Simulation summary

| formula | symmetry | case | method | remark | result | observed |
|---|---|---|---|---|---|---|
| YAlO3 | R32, rhombohedral | ε_[1-100] = +1.2%, uniaxial | WC | - | conduction-band effective mass 0.47 m0 | - |
| ordered HgS0.4Se0.4Te0.2 | I-4m2, tetragonal | - | PBE | - | enthalpy of formation -0.1 eV/atom | - |
| Sr2OI2 | Ibam, orthorhombic | biaxial ε_∥ = +1%, (100) plane | MACE-MPA-0 (machine-learned potential) | - | E_strained − E_unstrained 0.736 meV/atom; mean biaxial stress (tension positive) 0.356 GPa | - |
| cubic SrHfO3 | - | - | PET-OMAD-S+D3(BJ) (machine-learned potential) | - | cell volume per atom 14 A^3/atom | - |
| CrFeRh4Ge2 | R-3m, rhombohedral | - | r2SCAN | - | N(E) within ~0.2 eV of E_F 0.697 states/eV per atom; spin polarization around the Fermi energy -12.65 %; maximum spin magnetic moment on a single atom 3.408 Bohr magnetons | - |
| TaTiN2 | P-6, hexagonal | - | PBEsol | - | N(E) within ~0.4 eV of E_F 0.358 states/eV per atom | - |
| ordered Cd0.5Zn0.5Al2O4 | F-43m, cubic | ε_[110] = +1.5%, uniaxial | MACE-MPA-0 (machine-learned potential) | - | E_strained − E_unstrained 1.447 meV/atom; tension-positive uniaxial stress 3.009 GPa | - |
| CuPt-ordered InGaSb2 | R3m | at 1.5 GPa | LDA | - | cell volume per atom 30 A^3/atom | - |
| Li2InSn | Fm-3m, cubic | - | PBEsol | - | cell volume per atom 19 A^3/atom | - |
| ordered In0.5Ga0.5N | R-3m, rhombohedral | at 16 GPa | PBE+D4 | - | cell volume per atom 10 A^3/atom | - |
| stannite-type Cu2ZnSnSe4 | - | biaxial ε_∥ = -0.75%, (100) plane | PBE+D3 | - | cell volume per atom 23 A^3/atom | unstrained Cu2ZnSnSe4 (I-42m): volume 22.93 Å³/atom (diffraction) |
| cristobalite-like GeSe2 | I-42d, tetragonal | ε_[100] = -1.6%, uniaxial | PBEsol | - | reciprocal of the direction-averaged inverse hole effective mass 0.365 m0; E_strained − E_unstrained 0.378 meV/atom; tension-positive uniaxial stress -0.224 GPa | - |
| SmCrB4 | Pbam | - | PBE | - | lattice parameter a 5.999 Å; lattice constant b 11.60 Å; lattice constant c 3.505 Å | - |
| Sn2Si3Ge5 | I-4m2 | - | PBE | doubtful: it includes the strain energy of another functional's geometry | enthalpy of formation 0.1 eV/atom | - |
| ordered Zr0.5Ti0.5I4 | C2, monoclinic | - | HSE06 | - | theoretical min. direct gap 1.959 eV | - |
| MgI2 | - | isolated sheet | r2SCAN | - | valence band maximum below the vacuum level 6.8 eV | - |
| InTe | P63/mmc | - | PBE+D3(BJ) | without LO-TO splitting | highest optical phonon frequency at Γ 202 cm⁻¹ | - |
| ordered Sn0.2Ge0.4Si0.4 | Cm, monoclinic | biaxial ε_∥ = -3%, (100) plane | GFN1-xTB (tight binding) | - | cell volume per atom 24 A^3/atom | - |
| ordered Na0.5Li0.5V2O4 | F-43m, cubic | - | AM05 | - | theoretical energy band gap 0.0 eV | - |
| 3C-SiC | - | biaxial ε_∥ = +2%, (001) plane | PBE | without LO-TO splitting | highest optical phonon frequency at Γ 754 cm⁻¹ | unstrained SiC (3C (zinc blende), F-43m): highest zone-centre phonon 797.5 cm⁻¹ (292 K, FTIR reflectance) |
| NbWCN | P3m1 | -1.2% biaxial strain in the (0001) plane | PBE | - | N(E) within ~0.4 eV of E_F 0.403 states/eV per atom; E_strained − E_unstrained 6.923 meV/atom; mean biaxial stress (tension positive) -8.582 GPa | - |
| MgCdZn4O6 | Cm, monoclinic | - | r2SCAN | - | conduction-band effective mass 0.19 m0 | - |
| Cd2VAsO7 | Cm | - | PBE | - | theoretical energy band gap 2.9 eV | - |
| AgCu2Sn | Amm2, orthorhombic | +2% (100) biaxial strain, out-of-plane dimension fixed | PBEsol | - | N(E) within ~0.2 eV of E_F 0.269 states/eV per atom; E_strained − E_unstrained 7.998 meV/atom; mean biaxial stress (tension positive) 4.081 GPa | - |
| ScHf5 | P-62m | - | PBEsol | - | cell volume per atom 22 A^3/atom | - |
| SnSiO4 | P-421m | - | r2SCAN | - | conduction-band effective mass 0.31 m0 | - |
| MoGeSi | I4mm, tetragonal | - | r2SCAN | - | elastic stiffness coefficient c44 181.7 GPa | - |
| B3P2As | I-4m2, tetragonal | under uniaxial strain of +1% in the [100] direction, other dimensions fixed | HSE06@PBE | - | theoretical energy band gap 1.8 eV | - |
| Mo3Al5 | P4/mmm | +3% shear strain between [110] and [001] | LDA | - | N(E) within ~0.2 eV of E_F 0.658 states/eV per atom; E_strained − E_unstrained 3.537 meV/atom; τ_shear 2.595 GPa | - |
| Ni3MoF12 | I4/mmm, tetragonal | - | PBE+U | - | magnetic moment 0.0 Bohr magnetons per atom | - |
| SnGe3 | P3m1 | +3% shear strain between [1-100] and [11-20] | GFN1-xTB (tight binding) | - | lowest q = 0 optical phonon frequency ν_opt (minus sign if imaginary) 28.80 cm⁻¹ | - |
| Mg2NiCd2Zn | F222, orthorhombic | ε_[100] = +1%, uniaxial | r2SCAN | - | cell volume per atom 18 A^3/atom | - |